cubic ordered Cd$_{0.75}$Zn$_{0.25}$Te (P$\bar{4}$3m) was studied in DFT-PBE, where its atomic volume equals 34.6 Å³ per atom.
Within HSE06@PBE, clinoenstatite-type MgGeO$_{3}$ is found to have a theoretical E$_{gap}$ of 4.18 eV. When MgGeO3 (Pbca) is measured, the optical gap is 5.68 eV (polycrystal, 295 K, diffuse reflectance).
Within HSE06@PBE, monoclinic ordered SnS$_{1.75}$Se$_{0.25}$ (Pm) is found to have a theoretical largest E$_{g}$ near the Fermi energy of 1.653 eV and a theoretical occupied-unoccupied gap of 1.653 eV.
Within DFT (LDA), a two-dimensional structure of beta-GaSe (P6$_{3}$/mmc) (number of layers: 1) is found to have a theoretical E$_{gap}$ of 1.89 eV. Measurements on GaSe (P63/mmc) find a band gap of 2.3 eV (film, 3 layers, 77 K, scanning tunnelling spectroscopy).
L12 SnMg$_{3}$ was studied in DFT-PBEsol, where its DOS near E$_{F}$ (about ±0.2 eV) equals 0.403 states/eV per atom and its Fermi velocity averaged over the Fermi surface equals 9.546 10⁵ m/s.
Within DFT-PBEsol, a neutral Hg vacancy in Cd2HgS3 (I-4m2) (under +1% of biaxial strain in the (001) plane, 30-atom cell, from the pure elements) is found to have a ΔE$_{f}$ of 2.91 eV.
Within DFT-PBE, a neutral nitrogen monovacancy ($\mathrm{V_{N}}$) (next to 3 Hf and 3 Nb) in rhombohedral NbZr$_{2}$Hf$_{2}$N$_{5}$ (R3m) (cell size N$_{atoms}$ = 40) is found to have a mean outward relaxation of the nearest neighbours around the defect of 0.003 Å and a maximum change in position of a host atom of 0.039 Å.
Within HSEsol, rhombohedral Al$_{2}$CO(11$\bar{2}$0) (R3m) (9.7 Å thin film) is found to have an electron affinity (EA) of 4.54 eV.
Within DFT-r2SCAN, orthorhombic ordered W$_{0.5}$Mo$_{0.5}$Si$_{2}$(1 0 0) (Cmmm) (11.2 Å thin film) is found to have a γ$_{surf}$ of 2.37 J m⁻².
cubic RbCsTeBr$_{6}$ (F$\bar{4}$3m) was studied in PET-OMAD-S (machine-learned potential), where its heat of formation equals -1.20 eV per atom.
Within DFT-HSE06, monoclinic WHfO$_{5}$ (C2) is found to have a theoretical largest E$_{g}$ near the Fermi energy of 3.731 eV and a theoretical occupied-unoccupied gap of 3.731 eV.
Within DFT-PBEsol, t-HfO$_{2}$(1 0 0) (10.8 Å thin film) (remark: doubtful: it includes the strain energy of another functional's geometry) is found to have a γ$_{surf}$ of 1.19 J m⁻².